Simulation summary

Na2In2SiS6 (Cc, monoclinic) was studied in r2SCANh, where its E_form equals -1.05 eV/atom.

Within RPA, C15 ZrCo2 (Fd-3m) (on the r2SCAN structure) (remark: from hcp Zr and ferromagnetic hcp Co) is found to have an E_form of -0.21 eV/atom. Experimentally, it has a formation enthalpy of -107 kJ/mol, or -0.371 eV/atom (298 K, direct synthesis calorimetry).

Within DFT-HSE06, beta-magnesium molybdate is found to have an E_form of -2.32 eV/atom. Measurements on MgMoO4 (C2/m) find a formation enthalpy of -1400.4 kJ/mol (monoclinic, 298 K).

scheelite-type barium molybdate (I4_1/a, tetragonal) was studied in vdW-DF2, where its E_form equals -2.94 eV/atom. As measured, it has a formation enthalpy of -1550 kJ/mol (scheelite, tetragonal, powder, 298.15 K, solution calorimetry).

Within r2SCAN+D4, Cs2Ag2TiS4 (P4_2/mcm, tetragonal) is found to have an E_form of -1.18 eV/atom.

NiAs-type AuSn was studied in DFT-PBE, where its E_form equals -0.18 eV/atom. Experiment gives AuSn (P63/mmc) a formation enthalpy of -30.5 kJ/mol (hexagonal, 298 K).

Within revPBE, CePt2 (Fd-3m) is found to have an E_form of -1.01 eV/atom.

Ba2CuTeO6 (C2/m, monoclinic) was studied in DFT-r2SCAN, where its E_form equals -2.02 eV/atom.

C15 CaAl2 (Fd-3m) was studied in vdW-DF3-opt2, where its E_form equals -0.37 eV/atom. In experiments on it, the formation enthalpy is -100 kJ/mol.

Ba2BiInSe5 (Cmc2_1, orthorhombic) was studied in DFT-PBEsol, where its E_form equals -1.23 eV/atom.

Cs2HgSn3Se8 (P212121) was studied in rVV10, where its E_form equals -0.58 eV/atom.

Within HSE06+D3, CsTbCdSe3 (Cmcm, orthorhombic) is found to have an E_form of -1.58 eV/atom.

Within DFT-r2SCAN, orthorhombic samarium aluminate is found to have an E_form of -3.62 eV/atom. Measurements on SmAlO3 (Pnma) find a formation enthalpy of -1790 kJ/mol, or -3.7104 eV/atom (perovskite, 298 K).

Within vdW-DF2, CeCu2Si2 (I4/mmm) is found to have an E_form of -0.41 eV/atom.

argyrodite-type Ag8SiS6 (Pna2_1, orthorhombic) was studied in rev-vdW-DF2 (remark: it relaxed far from the starting structure), where its E_form equals -0.22 eV/atom.

C14 TiMn2 was studied in r2SCAN+rVV10, where its E_form equals -0.15 eV/atom. As measured, TiMn2 (P63/mmc) has a formation enthalpy of -86.75 kJ/mol, or -0.2997 eV/atom (298 K, drop calorimetry).

chalcopyrite zinc tin antimonide was studied in r2SCAN, corrected for spin-orbit coupling, where its E_form equals -0.11 eV/atom.

Fe2CoGa (F-43m, cubic) was studied in BEEF-vdW, where its E_form equals -0.13 eV/atom.

Within DFT-r2SCAN, LuNiC2 (Amm2, orthorhombic) is found to have an E_form of -0.41 eV/atom.

Within vdW-DF3-opt2, klockmannite copper(II) selenide (P6_3/mmc, hexagonal) is found to have an E_form of -0.11 eV/atom. Experimentally, it has a formation enthalpy of -39.5 kJ/mol (powder, 298.15 K, calorimetry).

Within PBE0, rock-salt YbSe (Fm-3m) is found to have an E_form of -2.18 eV/atom. In experiments on it, the formation enthalpy is -443.9 kJ/mol (298 K, mean of second and third law, EuSe thermal functions used, Knudsen weight loss).

Within DFT-PBE, B1 barium telluride is found to have an E_form of -1.82 eV/atom. When BaTe (Fm-3m) is measured, the formation enthalpy is -266 kJ/mol, or -1.38 eV/atom (NaCl type (B1), 298 K).

Within MS2, PdCrO2 delafossite is found to have an E_form of -1.63 eV/atom.

GaBr3 (P21/c) was studied in optB88-vdW, where its E_form equals -0.79 eV/atom. Measurements on GaBr3 (phase not stated) find a formation enthalpy of -92.4 kcal/mol (298 K).

Within r2SCAN+D4, AlB2-type TaB2 (P6/mmm) is found to have an E_form of -0.71 eV/atom. Measurements on TaB2 (P6/mmm) find a formation enthalpy of -50 kcal/mol, or -0.723 eV/atom (298 K).

Within DFT-PBEsol, LuNiSi3 (Cmmm, orthorhombic) is found to have an E_form of -0.74 eV/atom.

TlAgSe2 (P-31m, trigonal) was studied in optB86b-vdW, where its E_form equals 0.11 eV/atom.

ScNi (Pm-3m) was studied in PBE+D3, where its E_form equals -0.53 eV/atom. Experimentally, ScNi (Pm-3m) has a formation enthalpy of -89.3 kJ/mol (give or take 0.024, by direct synthesis calorimetry).

Tl4Nb2S11 (P-1) was studied in BEEF-vdW, where its E_form equals -0.60 eV/atom.

Within DFT-PBE, iron phosphorus trisulfide (C2/m, monoclinic) is found to have an E_form of -0.27 eV/atom.

SrMg3SiN4 (I4_1/a, tetragonal) was studied in revPBE, where its E_form equals -0.84 eV/atom.

Ti2Ga (P6_3/mmc, hexagonal) was studied in PET-OMATPES (a learned potential that was trained on r2SCAN), at its own relaxed structure and not DFT's, where its E_form equals -0.47 eV/atom. Experimentally, it has a formation enthalpy of -117 kJ/mol (powder, 298 K, direct synthesis calorimetry).